Calculated properties

Sr(NO3)2 (Pa-3) / RPBE / volume 15.2 Å³/atom; vs measured: volume = 13.29 Å³/atom (173 K, diffraction)
Zn3P2S8 (P-4n2) / revPBE+D3 / volume 20.2 Å³/atom; vs measured: volume = 21.31 Å³/atom (diffraction)
spherocobaltite (cobaltous carbonate) / r²SCAN+rVV10 / volume 9.1 Å³/atom; vs measured: volume = 9.37 Å³/atom (diffraction)
NaLuS2 (R-3m) / PBE / volume 22.0 Å³/atom; vs measured: volume = 21.69 Å³/atom (300 K, diffraction)
Mo5Ge3 (P63/mcm) / revPBE+D3 / volume 14.8 Å³/atom
full-Heusler Ni2HfSn / BLYP / volume 16.2 Å³/atom; vs measured: volume = 15.19 Å³/atom (diffraction)
PtS (P42/mmc) / MACE-MPA-0 (a learned potential that was trained on PBE), at its own relaxed structure and not DFT's / volume 19.1 Å³/atom; vs measured: volume = 18.36 Å³/atom (diffraction)
SrCd2Sb2 (P-3m1) / r²SCAN0 / volume 30.5 Å³/atom; vs measured: volume = 30.04 Å³/atom (diffraction)
SbF3 (Ama2) / rev-vdW-DF2 / volume 16.2 Å³/atom; vs measured: volume = 16.76 Å³/atom (diffraction)
alpha-MnMoO4 (C2/m) / r2SCAN / volume 14.2 Å³/atom; vs measured: volume = 14.23 Å³/atom (diffraction)
galena (lead monosulfide) (Fm-3m) / revPBE+D3 / volume 25.9 Å³/atom; vs measured: volume = 25.98 Å³/atom (200 K, diffraction)
W18O49 (P2/m) / HSEsol / volume 12.9 Å³/atom; vs measured: volume = 13.16 Å³/atom (diffraction)
CsCl-type TmAu (Pm-3m) / AM05 / volume 21.4 Å³/atom; vs measured: volume = 21.80 Å³/atom (diffraction)
In2Te3 (indium sesquitelluride) (Imm2) / r2SCAN / volume 37.3 Å³/atom; vs measured: In2Te3 (F-43m): volume = 35.18 Å³/atom (diffraction)
Gd5Si3 (P6_3/mcm) / B3LYP / volume 26.4 Å³/atom; vs measured: volume = 25.19 Å³/atom (diffraction)
chalcopyrite cadmium germanium diarsenide (I-42d) / B3LYP / volume 26.6 Å³/atom
Re3B (Cmcm) / PBEsol / volume 12.2 Å³/atom; vs measured: volume = 12.21 Å³/atom (diffraction)
MoPt2-type VPt2 / r²SCAN+D4 / volume 14.4 Å³/atom; vs measured: volume = 14.39 Å³/atom (diffraction)
RbY(TeO3)2 (Pnma) / revTPSS / volume 18.6 Å³/atom; vs measured: volume = 17.90 Å³/atom (298 K, diffraction)
α-Zr (P63/mmc) / BEEF-vdW / volume 23.5 Å³/atom; vs measured: volume = 23.28 Å³/atom (diffraction)
lawsonite (CaAl2Si2O7(OH)2·H2O) (Cmcm) / HSE06+D3 / volume 8.7 Å³/atom; vs measured: volume = 8.88 Å³/atom (295 K, diffraction)
Na2Zn3(SeO3)4 (C2/c) / r²SCAN+D3 / volume 13.8 Å³/atom; vs measured: volume = 14.16 Å³/atom (293 K, diffraction)
Pb5S2I6 (C2/m) / vdW-DF-cx / volume 34.9 Å³/atom; vs measured: volume = 35.26 Å³/atom (diffraction)
CsCl-type PdIn / B3LYP / volume 18.5 Å³/atom
Heusler Ni2TiAl / BLYP / volume 13.3 Å³/atom
HoRh (Pm-3m) / AM05 / volume 18.9 Å³/atom; vs measured: volume = 19.26 Å³/atom (diffraction)
SrMgSnSe4 (Fdd2) / PBE0 / volume 29.2 Å³/atom; vs measured: volume = 28.47 Å³/atom (293 K, diffraction)
Sc2Co (I4/mcm) / r²SCAN+D3 / volume 18.3 Å³/atom; vs measured: volume = 19.04 Å³/atom (diffraction)
double perovskite Sr2CaWO6 (P2_1/c) / RPBE / volume 14.7 Å³/atom; vs measured: volume = 13.84 Å³/atom (293 K, diffraction)
HoCoO3 (Pnma) / RPBE / volume 10.7 Å³/atom; vs measured: volume = 10.27 Å³/atom (diffraction)
paraelectric SbSI (Pnma) / LDA / volume 27.6 Å³/atom; vs measured: volume = 29.49 Å³/atom (diffraction)
tetragonal thallium indium telluride / PBEsol / volume 31.5 Å³/atom; vs measured: volume = 32.38 Å³/atom (diffraction)